DFT results

Calculations on AgGaSeTe [P4/mmm] with RPBE yield a DOS near E_F (about ±0.2 eV) of 0.433 states/eV per atom and a ⟨v_F⟩ of 7.907 10⁵ m/s. Calculations on orthorhombic GaAlNAs [Pmm2, #25] (with the lattice vectors of GaAlNP) with SCAN yield a DOS near E_F (about ±0.2 eV) of 0.090 states/eV per atom. Calculations on monoclinic TaPtS4 [P2/m, #10] (at 2 GPa) with DFT (PBE) yield a DOS near E_F (about ±0.2 eV) of 0.560 states/eV per atom. Calculations on W2Mo3 [C2/m] (+2% uniaxial strain along [001]) with optB86b-vdW yield a DOS near E_F (about ±0.2 eV) of 0.577 states/eV per atom. With RPBE, we obtain for tetragonal TaNiAl2 [I4/mmm, #139] (at 4.5 GPa) a DOS near E_F (about ±0.2 eV) of 0.855 states/eV per atom and a ⟨v_F⟩ of 2.590 10⁵ m/s. Calculations on tetragonal ZrV2N3 [I4/mmm, #139] with LAK yield a DOS near E_F (about ±0.2 eV) of 0.610 states/eV per atom. Calculations on hexagonal RuMoCN [P-6m2, #187] (at 4 GPa) with DFT (PBEsol) yield a DOS near E_F (about ±0.2 eV) of 0.672 states/eV per atom. Calculations on tetragonal Ba2TiNbO6 [P4/mmm, #123] (at 5 GPa) with DFT (r2SCAN) yield a DOS near E_F (about ±0.2 eV) of 0.193 states/eV per atom. Calculations on monoclinic CoCu3 [C2/m, #12] with DFT (PBEsol) yield a DOS near E_F (about ±0.2 eV) of 0.816 states/eV per atom, a ⟨v_F⟩ of 3.015 10⁵ m/s, a spin polarization near the Fermi level of -55.85 % and a max. atomic spin moment m_s of 1.378 μB. With revTPSS, we obtain for rhombohedral CoNiSi4 [R-3m, #166] (+4.5% uniaxial deformation along [0001]) a DOS near E_F (about ±0.2 eV) of 0.205 states/eV per atom. With DFT (PBEsol), we obtain for orthorhombic Fe3Co3Ni2 [Pmmm, #47] a DOS near E_F (about ±0.2 eV) of 0.913 states/eV per atom and a max. atomic spin moment m_s of 2.626 μB. Calculations on orthorhombic Si2CGe [Pmn21, #31] (applied [001]–[010] shear of +2.4%) with GFN1-xTB (tight binding) yield a DOS near E_F (about ±0.2 eV) of 0.059 states/eV per atom, a strain energy of 2.691 meV/atom and a shear stress σ_s of 2.220 GPa. With DFT (PBEsol), we obtain for hexagonal HfMoN2 [P-6m2, #187] ((0001)-plane biaxial strain: +0.75%) a DOS near E_F (about ±0.2 eV) of 0.627 states/eV per atom, a ⟨v_F⟩ of 2.951 10⁵ m/s, a strain energy of 1.703 meV/atom and a direction-averaged in-plane stress σ_ip (positive for tension) of 3.826 GPa. Calculations on hexagonal CuC6 [P6/mmm, #191] with DFT (PBEsol) yield a DOS near E_F (about ±0.2 eV) of 0.237 states/eV per atom. With DFT (PBEsol), we obtain for tetragonal SrCaRu2O6 [I-42m, #121] (-1.5% uniaxial deformation along [110]) a DOS near E_F (about ±0.2 eV) of 0.582 states/eV per atom, a spin polarization near the Fermi level of -19.63 %, a max. atomic spin moment m_s of 0.827 μB, a strain energy of 2.093 meV/atom and a longitudinal stress in uniaxial tension (+) or compression (−) of -3.995 GPa. Calculations on hexagonal YRu3SnSi [P-6m2, #187] ((0001)-plane biaxial strain: +2.4%) with RPBE yield a DOS near E_F (about ±0.2 eV) of 1.000 states/eV per atom, a spin polarization near the Fermi level of -21.19 % and a max. atomic spin moment m_s of 0.231 μB. Calculations on tetragonal NaLiFe2P2 [P4mm, #99] ((001)-plane biaxial strain: +1%, cell clamped out of plane) with revPBE yield a DOS near E_F (about ±0.2 eV) of 0.436 states/eV per atom. Calculations on SiSn [Cm] (-1% biaxial strain in the (010) plane) with DFT (PBE) yield a DOS near E_F (about ±0.2 eV) of 0.062 states/eV per atom, a strain energy of 2.055 meV/atom and a direction-averaged in-plane stress σ_ip (positive for tension) of -1.169 GPa. With TPSS, we obtain for rhombohedral Ga2AsSb [R3m, #160] (remark: doubtful) a DOS near E_F (about ±0.2 eV) of 0.026 states/eV per atom. Calculations on BaSrTa2O6 [Imm2] (on the lattice of BaSrRu2O6) with PW91 yield a DOS near E_F (about ±0.2 eV) of 0.199 states/eV per atom. Measurements on ZrB2 (P6/mmm) find a shear modulus of 220 GPa (ceramic, >95% dense), a Young's modulus of 503 GPa (297 K), a C11 of 567.8 GPa (single crystal, 300 K), a C12 of 57 GPa (hexagonal) and a C13 of 120.5 GPa (single crystal, 300 K). With DFT (PBEsol), we obtain for AlB2-type zirconium boride [P6/mmm, #191] a DOS near E_F (about ±0.2 eV) of 0.104 states/eV per atom, an arithmetic mean of the Voigt and Reuss shear moduli of 243.0 GPa, a Hill-averaged Young's modulus of 550.9 GPa, an elastic stiffness constant C11 of 586.7 GPa, an elastic stiffness constant C12 of 57.24 GPa and an elastic stiffness constant C13 of 129.3 GPa. In experiments on unstrained FeAl (Pm-3m), the ordered moment is 0 μB (for Fe). Calculations on FeAl [Pm-3m] (+2.4% biaxial strain in the (001) plane) with DFT (PBEsol) yield a DOS near E_F (about ±0.2 eV) of 1.108 states/eV per atom, a ⟨v_F⟩ of 3.005 10⁵ m/s, a spin polarization near the Fermi level of -75.92 %, a max. atomic spin moment m_s of 0.764 μB, a strain energy of 10.74 meV/atom and a direction-averaged in-plane stress σ_ip (positive for tension) of 5.796 GPa. Calculations on Ti2CN [P-3m1] (+1.5% uniaxial strain along [0001]) with DFT (PBE) yield a DOS near E_F (about ±0.2 eV) of 0.405 states/eV per atom, a ⟨v_F⟩ of 3.814 10⁵ m/s, a strain energy of 3.492 meV/atom and a longitudinal stress in uniaxial tension (+) or compression (−) of 7.687 GPa. Experiment gives Ba2FeMoO6 (Fm-3m) an ordered moment of 4.1 μB (for Fe, 10 K, neutron powder diffraction). With DFT-LDA, we obtain for double perovskite barium iron molybdenum oxide [Fm-3m, #225] a DOS near E_F (about ±0.2 eV) of 0.196 states/eV per atom, a spin polarization near the Fermi level of -99.73 % and a max. atomic spin moment m_s of 3.650 μB.